Formula & Space group & System & observed & Method & Volume per atom [Å^3/atom] \\
\hline
hexagonal diamond silicon & - & - & Si (Fd-3m): volume = 20.02 Å³/atom (300 K, diffraction) & PBE & 20.5 \\
ZrGe & Cmcm & - & - & PBE & 21.7 \\
SnGeSi & P3m1, no. 156 & +2.4% [0001] uniaxial strain & - & r2SCAN & 26.1 \\
AlB5P6 & Cm, no. 8 & - & - & PET-OMat-S (machine-learned potential) & 13.1 \\